DFT results

WTiIr₂O₈ (Cmm2) was studied in DFT (PBEsol), where its cell volume per atom equals 10.8 Å^3/atom.
Within SevenNet-l3i5 (machine-learned potential), In2GaAlN4 (Imm2) is found to have a cell volume per atom of 13.7 Å^3/atom.
HfSTe (P2₁/m) was studied in r²SCAN+rVV10, where its cell volume per atom equals 27.7 Å^3/atom.
C₁₀H₈Br₂Cl₂N₂Pd (P1̄) was studied in r²SCAN+D3(BJ)-ATM, where its cell volume per atom equals 13.9 Å^3/atom. Experiment gives it a volume of 14.00 Å³/atom (150 K, diffraction).
Within r2SCAN meta-GGA, BaMg2GaO4F (I4/mcm) is found to have a cell volume per atom of 11.8 Å^3/atom.
MgZnS₂ (P3m1) was studied in r2SCAN meta-GGA, where its cell volume per atom equals 21.1 Å^3/atom.
Within PET-OMAD-S (machine-learned potential), Ag₂Cu₃Al₅ (Cm) (-2.4% equibiaxial strain in (100)) is found to have a cell volume per atom of 14.6 Å^3/atom.
Within DFT-LDA, GaAlAs2 (P3m1) is found to have a cell volume per atom of 22.4 Å^3/atom.
CuIn₄AlO₈ (F4̄3m) was studied in DFT (PBEsol), where its cell volume per atom equals 12.5 Å^3/atom.
Within r2SCAN meta-GGA, ZnSe (P6₃mc) is found to have a cell volume per atom of 22.7 Å^3/atom. As measured, ZnSe (F-43m) has a volume of 22.76 Å³/atom (diffraction).
Ba₂TiSnO₆ (Fm3̄m) was studied in r2SCAN meta-GGA, where its cell volume per atom equals 13.4 Å^3/atom.
K2Li4Ac2BiSb3 (Cm) was studied in DFT (PBEsol), where its cell volume per atom equals 29.8 Å^3/atom.
Within DFT (PBEsol), Ti₂Pt₃ (Cmcm) (+0.8% uniaxial deformation along [001]) is found to have a cell volume per atom of 15.3 Å^3/atom.
Hf₂Ti₂IrCu (P4/mmm) (-2.4% equibiaxial strain in (001)) was studied in DFT-LDA, where its cell volume per atom equals 15.7 Å^3/atom.
Within r2SCAN meta-GGA, MgLa₂ (I4/mmm) (4.5 GPa) is found to have a cell volume per atom of 29.2 Å^3/atom.
Within PET-OMat-S+D3(BJ) (machine-learned potential), Rb4KI5 (Immm) is found to have a cell volume per atom of 47.9 Å^3/atom.
Within PET-OMAD-S (machine-learned potential), Ru₅RhPt₂ (P3m1) is found to have a cell volume per atom of 13.8 Å^3/atom.
C₂H₃P (Cmc2₁) (1.5 GPa) was studied in r²SCAN+rVV10, where its cell volume per atom equals 11.3 Å^3/atom.
CaLaZn (I4mm) (+1.6% uniaxial strain along [100]) was studied in r2SCAN meta-GGA, where its cell volume per atom equals 30.9 Å^3/atom.
Within MACE-MPA-0 (machine-learned potential), SrCu₂O₄ (I4₁/a) is found to have a cell volume per atom of 12.6 Å^3/atom.
Within r²SCAN+rVV10, Ga₃AsSeS₂ (Cm) is found to have a cell volume per atom of 23.1 Å^3/atom.
Within PET-OMat-S (machine-learned potential), Ca₃Mg (Cmcm) (+1.5% uniaxial deformation along [001]) is found to have a cell volume per atom of 37.5 Å^3/atom.
Within DFT (PBEsol), Co₆CuAu (P2/m) is found to have a cell volume per atom of 11.5 Å^3/atom.
Cd₄ZnHgSe₅Te (Cm) was studied in DFT (PBEsol), where its cell volume per atom equals 28.3 Å^3/atom.